CdCl2 (P-4m2), sheet, 2 layers / LDA / calculated VBM–CBM gap: 3.2 eV; vs measured: bulk CdCl2 (R-3m): band gap 6.4 eV (single crystal, near-normal-incidence reflectance)
MoReS4 (Pmmn), isolated sheet, layer count 2 / rev-vdW-DF2 / calculated VBM–CBM gap: 0.0 eV
Ti4CN (I-4m2) / r²SCAN / calculated VBM–CBM gap: 0.0 eV
Cs2ScAsSe (P-6m2) / GGA-PBEsol / calculated VBM–CBM gap: 0.0 eV
TiSn2S6 (C2/m), isolated sheet, 1 monolayer / PBE+D3(BJ) / calculated VBM–CBM gap: 0.6 eV
SnGeSi4 (010) surface (Imm2), 12.0-Å-thick slab passivated with hydrogen / HSE06@PBE / calculated VBM–CBM gap: 1.0 eV
FeCo4 (110) surface (I4/mmm), 3.5-Å-thick slab / GGA-PBE / calculated VBM–CBM gap: 0.0 eV
chalcopyrite magnesium silicon arsenide (110) surface, 8.4-Å-thick slab / HSE06@PBE / calculated VBM–CBM gap: 1.5 eV; vs measured: bulk MgSiAs2 (I-42d): band gap 1.83 eV
Pb3SSeTe (I4mm), (100) surface, 4.4 Å film / HSE / calculated VBM–CBM gap: 1.9 eV
InAlBi2 (R-3m) / LDA / calculated VBM–CBM gap: 0.0 eV
TiNiSi2 (Pmmn), (001) surface, 4.8 Å film / GGA-PBEsol / calculated VBM–CBM gap: 0.0 eV
GaP, (110) film, about 10 Å thick / PBE0@PBE / calculated VBM–CBM gap: 2.2 eV
herzenbergite (tin monosulfide) / HSE / calculated VBM–CBM gap: 1.3 eV; vs measured: band gap 1.15 eV (orthorhombic layered, 80 K, optical absorption)
ZrCo6Si6 (P6/mmm) / r2SCAN+rVV10 / calculated VBM–CBM gap: 0.0 eV
K2PtCl6-type rubidium hexachlorotitanate / rSCAN / calculated VBM–CBM gap: 2.4 eV
Zn2SSe (11-20) surface (P3m1), 5.8-Å-thick slab / GGA-PBE / calculated VBM–CBM gap: 2.6 eV
delafossite PtCoO2 (11-20) surface, 5.7-Å-thick slab / r2SCAN+rVV10 / calculated VBM–CBM gap: 0.0 eV; vs measured: bulk PtCoO2 (delafossite 3R, R-3m): band gap 0 eV (metallic, no gap)
Ga6AsP2Sb3 (P31m) / HSE / calculated VBM–CBM gap: 0.0 eV
Bi4SSeTe4 (C2/m) / PBE+D3(BJ) (remark: doubtful: the gap is so narrow that the bands may be crossed or inverted) / calculated VBM–CBM gap: 0.1 eV
Mo2GeSi3 (010) surface (Amm2), 4.6-Å-thick slab / r²SCAN / calculated VBM–CBM gap: 0.0 eV
nickel disulfide (001) surface (Pnma), 11.1-Å-thick slab / GGA-PBE / calculated VBM–CBM gap: 0.0 eV; vs measured: bulk NiS2 (pyrite, Pa-3): band gap 0.3 eV
AuCu4Al5 (010) surface (Cm), 6.2-Å-thick slab / GGA-PBEsol / calculated VBM–CBM gap: 0.0 eV
TiGeSi2N4O2 (P1) / GW (G0W0@PBE) / calculated VBM–CBM gap: 4.8 eV
BaSrHfTiO6 (Cm) / r2SCAN0 / calculated VBM–CBM gap: 5.0 eV
PbSb2Te4 (R-3m) / HSE / calculated VBM–CBM gap: 0.6 eV
InGa3N4 (P1) / WC / calculated VBM–CBM gap: 1.0 eV; vs measured: InGa3N4 (alloy, P63mc): band gap 2.55 eV (film, 105 nm, 295 K, optical transmission)
Ga2AlP2Sb (P3m1), (11-20) surface, 8.1 Å film / GGA-PBE / calculated VBM–CBM gap: 1.0 eV
beta-lead(II) oxide (Pbcm), isolated sheet, layer count 2 / PBE+D3(BJ) / calculated VBM–CBM gap: 2.4 eV; vs measured: bulk PbO (massicot (β), Pbcm): band gap 2.8 eV (approximate value)
LaSO (110) surface (Cmce), 8.0-Å-thick slab / r²SCAN / calculated VBM–CBM gap: 2.3 eV; vs measured: bulk LaSO (Cmce): band gap 2.56 eV (powder, diffuse reflectance)
GaAlO3 (R-3) / HSE06@PBE / calculated VBM–CBM gap: 5.9 eV; vs measured: GaAlO3 (alloy, R-3c): band gap 6.45 eV (film, XPS energy-loss onset)
lithium aluminum disulfide (11-20) surface (P3m1), 9.4-Å-thick slab / GGA-PBEsol / calculated VBM–CBM gap: 2.3 eV
CaHCl (P63/mmc), (11-20) surface, 7.7 Å film / HSE06@PBE / calculated VBM–CBM gap: 4.7 eV